| Crystal | Symmetry | System | Method | Remark | Result | measured |
|---|---|---|---|---|---|---|
| rocksalt InN | No. 225 | on the lattice of ZrN | PBE | - | K0 222 GPa | unstrained InN (Fm-3m): bulk modulus = 170 GPa |
| Ni | - | +1.5% biaxial strain in the (001) plane | PBE | - | magnetic moment per atom 0.7 μB per atom | unstrained Ni (fcc, Fm-3m): saturation moment per atom = 0.61 μB |
| TiV3O8 | P2/m | at 5 GPa | LDA | - | magnetic moment per atom 0.2 μB per atom | - |
| Ag4CuAuIn2 | Pmm2 | on the lattice of Ag4CuNiIn2 | PBE | - | average DOS within approximately ±0.2 eV of the Fermi level 0.307 states/eV per atom | - |
| ordered Mg0.8Zn0.2O | No. 166 | - | PBE | - | unit-cell parameter a 3.021 Å; cell length c 36.93 Å; volumetric mass density 4.140 g/cm^3; average nearest-neighbour interatomic distance 2.128 Å; minimum first-shell coordination distance d_min of Zn 2.162 Å; longest Zn bond length in the first coordination shell 2.162 Å | - |
| TiTaN2 | No. 156 | +1.6% biaxial strain in the (0001) plane | PBE | - | average DOS within approximately ±0.2 eV of the Fermi level 0.676 states/eV per atom; ⟨vF⟩ 2.870 10⁵ m/s | - |
| W3Al | No. 223 | - | WC | - | average DOS within approximately ±0.2 eV of the Fermi level 0.416 states/eV per atom | - |
| AuPdNi2 | I-4m2 | - | EAM (force field) | without LO-TO splitting | top zone-centre optical mode 213 cm-1 | - |
| Ba2InSbSe5 | No. 36 | +3% biaxial strain in the (001) plane | PBE+D3 | - | computed Eg 0.6 eV | unstrained Ba2InSbSe5 (Cmc21): band gap = 1.92 eV (powder) |
| NbReS3Te | No. 156 | - | r2SCAN | - | average DOS within approximately ±0.2 eV of the Fermi level 0.591 states/eV per atom | - |
| Ni3Ru4 | No. 139 | - | MACE-MPA-0 (machine-learned potential) | - | polycrystalline shear modulus in the Voigt-Reuss-Hill approximation 125.7 GPa; Young's modulus E in the Hill approximation 321.9 GPa; elastic constant C11 416.5 GPa; elastic constant C12 118.9 GPa; elastic constant C13 193.3 GPa; elastic constant C33 357.3 GPa | - |
| Fe2Co7Pt | No. 156 | - | PBE | - | ΔHf 0.1 eV atom⁻¹ | - |
| Fe2AlB2 MAB phase | - | - | r2SCAN+rVV10 | - | magnetic moment per atom 0.6 μB per atom | saturation moment per atom = 0.5 μB (orthorhombic AlFe2B2 type, powder, SQUID magnetometry) |
| ZrSnS2Se2 | - | sheet, -0.5% biaxial strain in its plane | PBE | doubtful | workfunction 6.2 eV | - |
| CSiO4 | No. 164 | - | MACE-MPA-0 (machine-learned potential) | - | V/N 14 Å3/atom | - |
| 4H-Ge | - | +1.12% shear strain between [1-100] and [0001] | LDA | doubtful: so small a gap may close between the k-points | computed Eg 0.1 eV | - |
| ZnSnN2 | No. 166 | - | MACE-MPA-0 (machine-learned potential) | - | ΔHf 0.3 eV atom⁻¹ | - |
| Sc2YAlN4 | No. 8 | - | PET-OMat-S (machine-learned potential) | - | softest optical mode frequency at q = 0 (negative if unstable) 166.7 cm-1 | - |
| Li3LaPBi | No. 156 | - | SevenNet-0 (machine-learned potential) | - | ΔHf -0.8 eV atom⁻¹ | - |
| TiPdSi | No. 22 | - | r2SCAN | - | average DOS within approximately ±0.2 eV of the Fermi level 0.736 states/eV per atom | - |
| alpha-cristobalite SiO2 | No. 96 | +2.25% shear strain between [001] and [100] | LDA | without LO-TO splitting | top zone-centre optical mode 1189 cm-1 | unstrained SiO2 (P41212): highest zone-centre phonon = 1196 cm⁻¹ (powder, infrared spectroscopy) |
| CdZnAsBr | No. 160 | - | LDA | - | V/N 27 Å3/atom | - |
| HfZr2GeO8 | R-3m | - | PBEsol | - | volumetric mass density 7.505 g/cm^3; average nearest-neighbour interatomic distance 2.120 Å; unit-cell parameter a 3.536 Å; cell length c 34.42 Å; mean Ge-site bond distance (CN = 8) 2.096 Å | - |
| PdSn4 | No. 68 | - | PBEsol | - | average DOS within approximately ±0.2 eV of the Fermi level 0.322 states/eV per atom | - |